compound & symmetry & theory & mean atomic volume [Å3/atom] & measured \\
\hline
potassium tetrachlorogallate & #52 & r2SCAN & 29.3 & KGaCl4 (P21/c): volume = 29.23 Å³/atom (297 K, diffraction) \\
HPd$_{3}$Sc & #221 & r2SCAN & 13.0 & - \\
AsO$_{8}$PSb$_{2}$ & #11 & r2SCAN & 14.7 & - \\
O$_{12}$P$_{2}$SiSn$_{5}$ & #45 & r²SCAN+rVV10 & 16.1 & - \\
Fe$_{3}$Ge & #221 & PBE & 12.0 & Fe3Ge (P63/mmc): volume = 12.21 Å³/atom (diffraction) \\
AgH$_{2}$Li$_{3}$ & #164 & vdW-DF3-opt2 & 10.8 & - \\
AgS$_{2}$Sc & #160 & r2SCAN & 20.9 & - \\
Al$_{3}$Ho & #221 & r2SCAN & 18.8 & Al3Ho (R-3m): volume = 18.98 Å³/atom (diffraction) \\